Calculated properties

When the (100) surface of Zn5S4Te (I-4) (13.0 Å film) is calculated with PBEsol+D3, the ionization potential is 5.34 eV.

When the AlCdAsSe(11-20) surface (R3m) (thickness t = 4.1 Å) is calculated with PBEsol, the ionization potential is 5.81 eV.

We ran LDA on the CaB2C2(100) surface (I4/mcm) (thickness t = 8.0 Å) and found that its ionization potential is 5.34 eV.

When a two-dimensional crystal of B2S2O9 (C2) (3 layers thick) is calculated with SOGGA, the ionization potential is 9.43 eV.

We ran LDA on a sheet of Hf3Zr2S4Se6 (Cm) (1 layer) and found that its ionization potential is 5.90 eV.

We ran LDA+SOC on a two-dimensional crystal of RhTeBr (P3m1) (thickness 1 layer) (remark: doubtful) and found that its ionization potential is 5.44 eV.

When the (010) surface of Ga2V2O7 (C2/m) (8.5 Å film) is calculated with HSE06, the ionization potential is 6.44 eV.

We ran WC on the LiN3(11-20) surface (R-3m) (thickness t = 4.9 Å) and found that its ionization potential is 5.84 eV.

We ran r2SCAN on the (010) surface of In2ZrF6 (C2/m) (3.9 Å film) and found that its ionization potential is 7.00 eV.

When Zn-site Cd in a sheet of MoZnO4 (1 in every 6 substituted) is calculated with HSE06 (remark: doubtful), the ionization potential is 8.64 eV.

When the ZnGeO3(001) surface (Pnma) (thickness t = 7.5 Å) is calculated with HSE06, the ionization potential is 8.07 eV.

We ran HISS+SOC on the InScSe2(11-20) surface (R3m) (thickness t = 9.6 Å) and found that its ionization potential is 5.15 eV.

When the (001) surface of VGe2O6 (C2/c) (5.2 Å film) is calculated with HSE12s (remark: doubtful: this k-mesh is coarse for a metal), the ionization potential is 6.21 eV.

When the AgCsBr2(001) surface (P4/nmm) (thickness t = 10.1 Å) is calculated with HSE06, the ionization potential is 5.84 eV.

We ran PBEsol on the CdBeSe2(100) surface (Pna21) (thickness t = 16.8 Å) and found that its ionization potential is 5.86 eV.

We ran MS1 on the AlGaNSb(010) surface (Cc) (thickness t = 3.7 Å) and found that its ionization potential is 5.26 eV.

When the ordered GeSe0.5Te0.5(010) surface (Cm) (thickness t = 6.1 Å) is calculated with HSE06, the ionization potential is 5.29 eV.

We ran HSE06 on the (110) surface of Pb5S3Se2 (I4/mmm) (6.0 Å film) and found that its ionization potential is 4.72 eV.

We ran vdW-DF-C09 on the CdPb2Se3(10-10) surface (P-3m1) (thickness t = 7.3 Å) and found that its ionization potential is 4.88 eV.

When the AlAuS2(010) surface (P2/c) (thickness t = 10.6 Å) is calculated with PBEsol, the ionization potential is 5.28 eV.

When the B2NP(110) surface (Pmc21) (thickness t = 7.5 Å) is calculated with HSE12, the ionization potential is 5.87 eV.

We ran LDA on the Ga4InAsSb4(100) surface (Imm2) (thickness t = 8.7 Å) and found that its ionization potential is 4.74 eV.

In experiments on Sb2Se3 (orthorhombic, Pbnm setting, Pnma), the ionisation energy is 5.13 eV ((100) face, XPS valence band edge and secondary electron cut-off). When a two-dimensional crystal of orthorhombic Sb2Se3 (Pnma) (thickness 1 layer) is calculated with HSE06@PBE, the ionization potential is 5.48 eV.

We ran PBEsol on the CdCu2GeSSe3(010) surface (Cm) (thickness t = 16.0 Å) and found that its ionization potential is 5.24 eV.